Computed values

[optB88-vdW] GaAlO3 (space group R3c): computed widest gap near the Fermi level = 3.932 eV, computed gap between filled and empty levels = 3.932 eV [experiment: GaAlO3 (alloy, R-3c): band gap 6.45 eV (film, XPS energy-loss onset)]
[r2SCAN meta-GGA] AgCu5I6 (space group Pm): computed widest gap near the Fermi level = 1.468 eV, computed gap between filled and empty levels = 1.468 eV
[HSE03] ZnSn3O4 (space group I4mm), Ga substituting for Zn, 1 in 4: computed widest gap near the Fermi level = 0.736 eV, computed gap between filled and empty levels = 0.736 eV, net spin moment of the cell = 1 μB, largest spin moment on one atom = 0.116 μB
[r²SCAN+D3(BJ)-ATM] Mg5Zn2O7 (space group C2/m): computed widest gap near the Fermi level = 3.796 eV, computed gap between filled and empty levels = 3.796 eV
[HSE06@PBE] Mg3Cd3SeTe5 (space group P3m1): computed widest gap near the Fermi level = 1.420 eV, computed gap between filled and empty levels = 1.420 eV
[HSE06@PBE] In2GaP3 (space group Imm2), neutral In-on-Ga antisite, 30-atom cell: computed widest gap near the Fermi level = 1.581 eV, computed gap between filled and empty levels = 1.581 eV
[DFT-LDA] ScGaGeSiO7 (space group P1), tin on the germanium site (Sn_Ge), 1 in 4: computed widest gap near the Fermi level = 3.355 eV, computed gap between filled and empty levels = 3.355 eV
[PBE+D3(BJ)] W2Mo2S7Se (space group Cm), chlorine on the sulfur site (Cl_S) (site 4 of 7), 1 in 14: computed widest gap near the Fermi level = 0.572 eV, computed gap between filled and empty levels = 0.000 eV
[MS2] ordered Ge0.75Si0.25 (space group P6_3mc): computed widest gap near the Fermi level = 0.546 eV, computed gap between filled and empty levels = 0.546 eV
[HSE06@PBE] Si7Ge5N16 (space group P1): computed widest gap near the Fermi level = 5.025 eV, computed gap between filled and empty levels = 5.025 eV
[HSEsol] Cu4InGa3O8 (space group C2/m): computed widest gap near the Fermi level = 2.263 eV, computed gap between filled and empty levels = 2.263 eV
[GFN1-xTB (tight binding)] CGeSi14 (space group P-4m2), neutral oxygen interstitial (O_i), 32-atom cell (remark: doubtful): computed widest gap near the Fermi level = 0.206 eV, computed gap between filled and empty levels = 0.206 eV
[LAK] ferroelectric lithium niobate: computed widest gap near the Fermi level = 4.057 eV, computed gap between filled and empty levels = 4.057 eV [experiment: band gap 4.19 eV (ultraviolet reflectivity)]
[RPBE] Al4PAs3 (space group Pmm2): computed widest gap near the Fermi level = 1.399 eV, computed gap between filled and empty levels = 1.399 eV
[DFT (PBEsol)] InGaAlP3 (space group P3m1), neutral indium-site vacancy (V_In), 24-atom cell: computed widest gap near the Fermi level = 0.905 eV, computed gap between filled and empty levels = 0.000 eV
[SCAN] ordered In0.25Ga0.75N (space group P3m1): computed widest gap near the Fermi level = 1.036 eV, computed gap between filled and empty levels = 1.036 eV [experiment: In0.25Ga0.75N (alloy, wurtzite, P63mc): band gap 2.71 eV (film, spectroscopic ellipsometry)]